First-principles data

r2SCAN+U+rVV10 run on RbMnCl4 (Amm2, No. 38) finished: maximum local magnetic moment = 3.83 μ_B, saturation magnetic polarisation Js = 0.28 T, magnitude of the spin polarization at the Fermi level = 100 %, energetic preference for ferromagnetism over the lowest-lying alternative ordering = 5 meV per magnetic atom
DFT-r2SCAN run on K2Mn3S4 (Ibam, No. 72) finished: maximum local magnetic moment = 4.07 μ_B, saturation magnetic polarisation Js = 0.00 T, energetic preference for ferromagnetism over the lowest-lying alternative ordering = -316 meV per magnetic atom
r2SCAN+U run on CrNbO4 (chromium niobate) (Cmmm, No. 65) finished: maximum local magnetic moment = 2.44 μ_B, saturation magnetic polarisation Js = 0.00 T, energetic preference for ferromagnetism over the lowest-lying alternative ordering = -8 meV per magnetic atom
r2SCAN+U+rVV10 run on TiCl3 (C2/c) finished: maximum local magnetic moment = 0.85 μ_B, saturation magnetic polarisation Js = 0.13 T, energetic preference for ferromagnetism over the lowest-lying alternative ordering = 3.8 meV per magnetic atom
r2SCAN+U run on Ag3NiCl8 (R-3) finished: maximum local magnetic moment = 1.69 μ_B, saturation magnetic polarisation Js = 0.00 T, energetic preference for ferromagnetism over the lowest-lying alternative ordering = -5 meV per magnetic atom
r2SCAN+rVV10 run on EuLuO2(OH)2 (P21/m, No. 11) (remark: the magnetic order is undecided) finished: maximum local magnetic moment = 5.94 μ_B, saturation magnetic polarisation Js = 0.80 T, energetic preference for ferromagnetism over the lowest-lying alternative ordering = 0.0 meV per magnetic atom
r2SCAN+U run on MnSeO3 (manganese selenite) (Cc, No. 9) finished: maximum local magnetic moment = 4.24 μ_B, saturation magnetic polarisation Js = 0.00 T, energetic preference for ferromagnetism over the lowest-lying alternative ordering = -13.9 meV per magnetic atom [experimental value: MnSeO3 (perovskite, Pnma): ordered moment 4.64 μB (for Mn, 2.6 K, neutron powder diffraction)]
DFT-r2SCAN run on TiFeH4 (R-3m) finished: maximum local magnetic moment = 2.42 μ_B, saturation magnetic polarisation Js = 0.00 T, magnitude of the spin polarization at the Fermi level = 0.0 %, energetic preference for ferromagnetism over the lowest-lying alternative ordering = -73 meV per magnetic atom
DFT-r2SCAN run on Fe3As (I-4, No. 82) finished: maximum local magnetic moment = 2.96 μ_B, saturation magnetic polarisation Js = 1.80 T, magnitude of the spin polarization at the Fermi level = 15 %, energetic preference for ferromagnetism over the lowest-lying alternative ordering = 26 meV per magnetic atom
DFT-r2SCAN run on LiMnS2 (I41/amd) finished: maximum local magnetic moment = 3.63 μ_B, saturation magnetic polarisation Js = 0.00 T, energetic preference for ferromagnetism over the lowest-lying alternative ordering = -58.5 meV per magnetic atom
DFT-r2SCAN run on Fe4Co3Ni (R-3m) finished: maximum local magnetic moment = 2.95 μ_B, saturation magnetic polarisation Js = 2.22 T, magnitude of the spin polarization at the Fermi level = 55 %, energetic preference for ferromagnetism over the lowest-lying alternative ordering = 184 meV per magnetic atom
r2SCAN+U+rVV10 run on AgMnTiBr6 (P312, No. 149) (remark: the magnetic order is undecided) finished: maximum local magnetic moment = 4.54 μ_B, saturation magnetic polarisation Js = 0.00 T, energetic preference for ferromagnetism over the lowest-lying alternative ordering = 0.0 meV per magnetic atom
DFT-r2SCAN run on HfTi2Cr3Ge3 (Amm2, No. 38) finished: maximum local magnetic moment = 2.48 μ_B, saturation magnetic polarisation Js = 0.46 T, magnitude of the spin polarization at the Fermi level = 8 %, energetic preference for ferromagnetism over the lowest-lying alternative ordering = 134 meV per magnetic atom
DFT-r2SCAN run on ScFe6Sn6 (P6/mmm, No. 191) finished: maximum local magnetic moment = 2.70 μ_B, saturation magnetic polarisation Js = 0.00 T, magnitude of the spin polarization at the Fermi level = 0.0 %, energetic preference for ferromagnetism over the lowest-lying alternative ordering = -11 meV per magnetic atom
DFT-r2SCAN run on Tl2TcCl6 (Fm-3m) finished: maximum local magnetic moment = 2.04 μ_B, saturation magnetic polarisation Js = 0.00 T, energetic preference for ferromagnetism over the lowest-lying alternative ordering = -11 meV per magnetic atom
DFT-r2SCAN run on Na2Ni3O6 (C2/m, No. 12) (remark: the magnetic order is undecided) finished: maximum local magnetic moment = 0.81 μ_B, saturation magnetic polarisation Js = 0.20 T, energetic preference for ferromagnetism over the lowest-lying alternative ordering = 0.0 meV per magnetic atom
r2SCAN+U run on Ni3O4 (Fd-3m, No. 227) finished: maximum local magnetic moment = 1.85 μ_B, saturation magnetic polarisation Js = 0.00 T, magnitude of the spin polarization at the Fermi level = 100 %, energetic preference for ferromagnetism over the lowest-lying alternative ordering = -62 meV per magnetic atom
DFT-PBE run on CeCrTaO6 (P-1) finished: maximum local magnetic moment = 2.12 μ_B, saturation magnetic polarisation Js = 0.29 T, energetic preference for ferromagnetism over the lowest-lying alternative ordering = 0.7 meV per magnetic atom
DFT-r2SCAN run on CeCo4P2 (Cmmm, No. 65) finished: maximum local magnetic moment = 1.75 μ_B, saturation magnetic polarisation Js = 0.64 T, magnitude of the spin polarization at the Fermi level = 59 %
DFT-r2SCAN run on BaMnZnP2 (I-4m2, No. 119) finished: maximum local magnetic moment = 3.78 μ_B, saturation magnetic polarisation Js = 0.00 T, energetic preference for ferromagnetism over the lowest-lying alternative ordering = -264 meV per magnetic atom
r2SCAN+U+rVV10 run on LiGe2VO6 (C2/c, No. 15) finished: maximum local magnetic moment = 1.50 μ_B, saturation magnetic polarisation Js = 0.00 T, energetic preference for ferromagnetism over the lowest-lying alternative ordering = -29 meV per magnetic atom [experimental value: LiGe2VO6 (P21/c): ordered moment 1.14 μB (for V, roughly, by neutron diffraction)]
DFT-PBE run on CdCrF6 (R-3, No. 148) finished: maximum local magnetic moment = 1.59 μ_B, saturation magnetic polarisation Js = 0.20 T, energetic preference for ferromagnetism over the lowest-lying alternative ordering = 2 meV per magnetic atom
rev-vdW-DF2 run on CaY2Br6 (C2/m) finished: maximum local magnetic moment = 0.36 μ_B, saturation magnetic polarisation Js = 0.00 T, energetic preference for ferromagnetism over the lowest-lying alternative ordering = -26 meV per magnetic atom
DFT-r2SCAN run on LiV3S6 (P-1, No. 2) finished: maximum local magnetic moment = 1.28 μ_B, saturation magnetic polarisation Js = 0.00 T, magnitude of the spin polarization at the Fermi level = 0.0 %